OsO$_{2}$ (space group P4$_{2}$/mnm), under an applied pressure of 5 GPa by PBEsol (remark: without LO-TO splitting) → highest optical phonon frequency at Γ 767 cm-1; vs expt.: OsO2 (P42/mnm) at ambient pressure: highest zone-centre phonon 725 cm⁻¹ (single crystal, 295 K, Raman)